r2SCAN+rVV10 run on Sc1 Se3 Y1 (Pnma, orthorhombic) finished: atomic volume = 22.5 A^3/atom
r2SCAN+U+rVV10 run on Cr1 I3 Rb1 (P-1, triclinic) finished: atomic volume = 40.2 A^3/atom; vs expt.: Cr1 I3 Rb1 (C2): volume = 37.65 Å³/atom (diffraction)
PBE run on Al4 Be3 O9 (Cm, monoclinic) finished: atomic volume = 8.5 A^3/atom
r²SCAN run on Cr1 K2 Mn1 O4 (I-4, tetragonal) finished: atomic volume = 15.7 A^3/atom
HSE06+D3 run on beta-Bi5O7I finished: atomic volume = 18.1 A^3/atom; vs expt.: volume = 18.93 Å³/atom (diffraction)
r²SCAN run on Ir1 Ni2 W1 (Pmn2_1, orthorhombic) finished: atomic volume = 12.6 A^3/atom
r²SCAN run on C2 N4 Si1 (P-4n2, tetragonal) finished: atomic volume = 17.6 A^3/atom
r2SCAN+U run on F7 Fe1 Ti1 (Imma, orthorhombic) finished: atomic volume = 14.5 A^3/atom